Task: estimate the r²SCAN result for ordered In0.5Ga0.5AlO3 [C2/c].
Answer: electron band mass 0.36 m_0

Task: estimate the r²SCAN+rVV10 result for CsTl2AtF2 [P21/m].
Answer: cesium electric field gradient (Vzz) 8.46 ×10²¹ V/m², electric field gradient asymmetry η at the cesium nucleus 0.78, magnitude of the Cs quadrupole coupling constant 0.701 MHz, Cs NQR frequency ν_NQR (highest line) 0.141 MHz, astatine electric field gradient (Vzz) 20.8 ×10²¹ V/m² and electric field gradient asymmetry η at the astatine nucleus 0.49

Task: estimate the r²SCAN+U result for TlBa2CuHgO5 [I4mm].
Answer: bare plasma frequency ωpl 1.90 eV, rms electron group velocity at EF 3.92 ×10⁵ m/s, electrical resistivity times electron MFP 58.7 ×10⁻¹⁶ Ω m², minimum unscreened plasma frequency 0.04 eV, highest plasma frequency ωp in any direction 2.32 eV and figure of merit ρλ along the optimal transport axis 39.1 ×10⁻¹⁶ Ω m²

Task: estimate the r²SCAN result for TiSnO4 [I-4m2].
Answer: titanium electric field gradient (Vzz) -0.51 ×10²¹ V/m², electric field gradient asymmetry η at the titanium nucleus 0.00, magnitude of the Ti quadrupole coupling constant 3.06 MHz, Ti NQR frequency ν_NQR (highest line) 0.657 MHz, tin electric field gradient (Vzz) 5.69 ×10²¹ V/m² and electric field gradient asymmetry η at the tin nucleus 0.00

Task: estimate the r²SCAN+U result for SrV(PO4)2 [P-1].
Answer: avg. Bader vol. (Sr) 17.5 Å^3, avg. Bader vol. (V) 7.9 Å^3, avg. Bader vol. (P) 2.9 Å^3 and avg. Bader vol. (O) 16.2 Å^3

Q: What does r²SCAN give for FrLiSO4 [Pnma]?
A: The sulfur electric field gradient (Vzz) is 0.145 ×10²¹ V/m², the electric field gradient asymmetry η at the sulfur nucleus is 0.86, the magnitude of the S quadrupole coupling constant is 0.244 MHz and the S NQR frequency ν_NQR (highest line) is 0.136 MHz.

Q: What does r²SCAN give for YAl [Cmcm]?
A: The bare plasma frequency ωpl is 2.49 eV, the rms electron group velocity at EF is 3.13 ×10⁵ m/s, the electrical resistivity times electron MFP is 28.3 ×10⁻¹⁶ Ω m², the minimum unscreened plasma frequency is 1.84 eV, the highest plasma frequency ωp in any direction is 2.97 eV and the figure of merit ρλ along the optimal transport axis is 21.8 ×10⁻¹⁶ Ω m².

Experimentally, (H6IO6)(HSO4) (P-1) has a volume of 10.36 Å³/atom (diffraction).
Q: What does r²SCAN+rVV10 give for (H6IO6)(HSO4) [P-1]?
A: The average volume per atom is 9.8 Å³ per atom.

Q: What does r²SCAN+rVV10 give for Ag3HfTe4 [P-43m]?
A: The Fermi-level density of states is 0.96 per eV per atom.

Task: estimate the r²SCAN+rVV10 shifted to the HSE06 gap result for RbAuS [Cmcm].
Answer: refractive index extrapolated to infinite wavelength 2.16, clamped-ion dielectric permittivity ε(∞) 4.67, index of refraction at 589 nm 2.27, long-wavelength birefringence 0.378, Δn at 589 nm 0.450 and V-number 14

Task: estimate the r²SCAN result for Ba2PdO2F2 [I4/mmm].
Answer: saturation magnetisation μ_0M_s 0.015 T and spin polarization ratio at the Fermi level -43 %

Task: estimate the r²SCAN result for GeNb3(PO4)6 [R3].
Answer: B/G 1.48, longitudinal wave velocity 6.07 km/s, S-wave velocity VS 3.62 km/s, vm 4.01 km/s, θD 498 K and κph,min 1.3 W/m-K